Computed values

With DFT-r2SCAN, we obtain for As5GaSe6Te3 (P3m1) a calculated E_gap of 0.20 eV.
With PET-MAD-S 1.6 (machine-learned potential), we obtain for Li2CuBiS4 (Pc) a lowest optical phonon frequency at Γ (imaginary shown as negative) of 43.58 cm⁻¹.
Calculations on Co7Ti2 (Fmmm) with SevenNet-l3i5 (machine-learned potential) (remark: without LO-TO splitting) yield a highest optical phonon frequency at Γ of 376 cm⁻¹.
Calculations on chalcopyrite silver aluminum sulfide (I-42d) ((100) biaxial strain, ε = +2%) with DFT-r2SCAN yield an average volume per atom of 21.4 A^3/atom. When unstrained AgAlS2 (I-42d) is measured, the volume is 20.80 Å³/atom (diffraction).
With DFT-PBEsol, we obtain for Sb3Sc3TeY (Imma) a formation enthalpy of -1.08 eV atom⁻¹.
Calculations on Nb7Ni6 (R-3m) (at 10 GPa) with DFT-r2SCAN yield a density of states N(E) averaged over approximately EF ± 0.4 eV of 0.932 states/eV per atom.
With DFT-r2SCAN, we obtain for MgHg2ZnTe4 (P-4m2) a directional harmonic mean hole mass ⟨1/mh*⟩⁻¹ of 0.162 m_e.
With DFT-HSE06, we obtain for Al6Ga2Mn (P-62m) (P-62m site ordering, fraction of unlike pairs = 0%) a calculated E_gap of 0.00 eV.
With DFT-r2SCAN, we obtain for Co2FeInN (P4/mmm) (remark: doubtful) an average volume per atom of 11.4 A^3/atom.
Calculations on Au2CuSn4 (C2/m) with GAM (remark: doubtful: it includes the strain energy of another functional's geometry) yield a formation enthalpy of 0.12 eV atom⁻¹.
Calculations on C4H6N6S3 (C2/c) with r²SCAN+rVV10 yield an average volume per atom of 11.6 A^3/atom.
Calculations on Co2Ga4NiY (R-3m) (uniaxially strained by -1% along [0001]) with r²SCAN+rVV10 yield a density of states N(E) averaged over approximately EF ± 0.2 eV of 0.520 states/eV per atom, a strain energy of 0.709 meV per atom and an axial stress under uniaxial loading (tensile positive) of -1.560 GPa.
Calculations on Bi4La5Sb (I4/m) with DFT-r2SCAN yield an average volume per atom of 36.6 A^3/atom.
With CHGNet 0.3.0 (machine-learned potential), we obtain for As3Ge2PZn2 (P1) (uniaxially strained by +2% along [100]) an average volume per atom of 23.1 A^3/atom.
With PET-OMAD-S (machine-learned potential), we obtain for Al2CaTe4 (P-42m) a formation enthalpy of -0.62 eV atom⁻¹.
With HISS+SOC, we obtain for LaPdCuCd (R3m) (on the lattice of LaPdCuZn) a density of states N(E) averaged over approximately EF ± 0.2 eV of 0.455 states/eV per atom and a Fermi-surface average of vF of 6.127 10⁵ m/s.